With MACE-MPA-0 (machine-learned potential), we obtain for ScGe in Cmcm, orthorhombic a volume of 19.2 Å³/atom.

Calculations on ordered Sc0.5In0.5N in P3m1, trigonal with DFT-PBE yield a mean electron effective mass of 0.55 m_e.

With DFT-PBEsol, we obtain for In4Ag6AuNi in Cm, monoclinic (-2% biaxial strain parallel to (010)) a volume of 17.3 Å³/atom.

Calculations on AlSb (+3% biaxial strain parallel to (001)) with GW (G₀W₀@LDA) yield a calculated band gap of 1.12 eV. When unstrained AlSb (sphalerite, F-43m) is measured, the band gap is 1.6 eV (298 K).

Calculations on TiTa in P3m1 with DFT-PBEsol yield a density of states within about 0.2 eV of the Fermi level of 1.451 states/eV per atom.

Calculations on a sheet of W2MoS3Se3 with HSE03 (remark: doubtful) yield an electron affinity of 3.64 eV.

With HSE06@PBE, we obtain for Al4GeSiS10 in Pmn21, orthorhombic a calculated smallest direct gap of 3.094 eV.

Calculations on an ultrathin sheet of MoSeTe (uniaxial strain of +1.5% parallel to the shortest primitive vector) with DFT-PBE yield a lowest optical phonon at the zone centre (negative if imaginary) of 132.6 cm⁻¹.

With PBE+D3(BJ), we obtain for MoTaSe4 in Cm, monoclinic (+1% biaxial strain parallel to (100)) a longest distance from Se to its first shell of neighbours of 2.585 Å and a strain normal to the (100) plane of -0.429 %.

Calculations on hexagonal WN in P-6m2, hexagonal with DFT-PBE yield a density of states within about 0.2 eV of the Fermi level of 0.529 states/eV per atom and a mean Fermi velocity of 6.906 10⁵ m/s.

Calculations on Ge2BiIn3Te8 in Pm, monoclinic with hybrid DFT (HSE06) yield a calculated band gap of 0.00 eV.

Calculations on AgLi5Cl6 in C2/m, monoclinic (+2% biaxial (010) strain at constant perpendicular cell length) with PET-OMAD-S+D3(BJ) (machine-learned potential) yield an energy relative to the unstrained cell of 3.882 meV/atom and a mean in-plane stress, positive in tension of 1.829 GPa.

Calculations on Ta3N5 in Cmcm, orthorhombic with revPBE yield a calculated smallest direct gap of 1.488 eV.

With DFT-PBE, we obtain for PtCo6Fe in P4/mmm, tetragonal (+0.75% biaxial strain parallel to (110)) a net magnetic moment of 1.61 μB/atom.

Calculations on Rh with LDA (VWN) yield a density of states within about 0.2 eV of the Fermi level of 1.269 states/eV per atom, a mean Fermi velocity of 6.221 10⁵ m/s, a Drude plasma energy (mean over directions) of 10.24 eV and a resistivity times mean free path, ρλ (mean over directions) of 3.212 10⁻¹⁶ Ω m². When it is measured, the plasma energy is 5.19 eV (from infrared Drude fit, optical). When Rh (Fm-3m) is measured, the product of resistivity and mean free path is 4.5 10⁻¹⁶ Ω m² (film, by Fuchs' model, Fuchs-Sondheimer fit of resistivity against thickness).

With DFT-PBEsol, we obtain for TiBiFe2O6 in R3 a density of states within about 0.2 eV of the Fermi level of 0.778 states/eV per atom, a spin polarisation near the Fermi level of 17.93 % and a largest spin moment on one atom of 3.540 μB.